| formula | space group | system | theory | remark | result |
|---|---|---|---|---|---|
| CrSi15N32 | R-3 | - | r2SCAN meta-GGA | - | shear elastic modulus 347 GPa; E-modulus 780 GPa |
| InZr4N3 | P63/mmc | (10-10) surface | r2SCAN meta-GGA | - | work function φ 3.11 eV |
| CoSn3 | Cmce | (100) surface | RPBE | - | RPBE adsorption energy of H 0.37 eV; RPBE adsorption energy of S -0.16 eV; ΔE_H* − ΔE_S* (RPBE) 0.53 eV |
| V20PdSi4C7 | Cmm2 | - | r2SCAN meta-GGA | - | bulk modulus K 240 GPa |
| Ca2Al2O5 | Ima2, no. 46 | - | a hybrid's calculation of manganese's light (HSE06 ΔSCF on r2SCAN+U's structure, scaled to measurement) | - | emission energy Eem of Mn²⁺ 1.943 eV |
| D019 V3Sn | - | spin-restricted | r2SCAN meta-GGA | - | crystallographic density Dx 7.32 g/cm^3; crystal binding energy relative to isolated atoms 4.35 eV per atom |
| Ag2ZnSiSe4 | I-4, no. 82 | - | r2SCAN meta-GGA | - | magnetic moment 0.00 Bohr magnetons per atom |
| Ag2HgSiTe2Se2 | C2 | (100) surface | HSE06, as a correction to r2SCAN+rVV10 | - | ionisation energy calculated with HSE06 5.15 eV; electron affinity χ of the lowest-energy surface calculated with HSE06 4.08 eV |
| NaGeN | P63mc | - | HSE06+D3 | - | average volume per atom 13.4 Å3/atom |
| Ba16Cu32O31Se | Imm2, no. 44 | (100) face | r2SCAN meta-GGA | - | specific surface energy 0.65 J/m^2 |
| Zr4Cu3 | I4/mmm | - | r2SCAN meta-GGA | - | weighted surface energy γ̄ (Wulff shape) 1.738 J/m^2; flatness of the Wulff construction 1.02; equilibrium morphology sphericity 0.94; ΔEf (5 nm particle) 0.142 eV per atom |
| Mn2Co3Si | Cmmm, no. 65 | - | r2SCAN meta-GGA | - | crystal elongation from the Wulff construction 1.01; flatness of the Wulff construction 1.09; weighted surface energy γ̄ (Wulff shape) 2.34 J/m^2; ΔEf (5 nm particle) -0.127 eV per atom; equilibrium morphology sphericity 0.96 |
| L12 Ni3Sn | Pm-3m | - | r2SCAN meta-GGA | - | shear elastic modulus 86 GPa; E-modulus 224 GPa |
| Ti7Te | Fm-3m, no. 225 | - | r2SCAN meta-GGA | the magnetic order is undecided | magnetic moment 0.00 Bohr magnetons per atom |
| HfPdGa2 | Pnma | - | r2SCAN meta-GGA | - | crystallographic density Dx 10.78 g/cm^3; ΔE vs. competing phases -5 meV per atom; crystal binding energy relative to isolated atoms 4.70 eV per atom; DOS at EF 0.14 per eV per atom |
| ZnAlBS4 | I-4, no. 82 | - | r2SCAN, averaged at 300 K, over all directions | - | average hole effective mass 1.49 m_0 |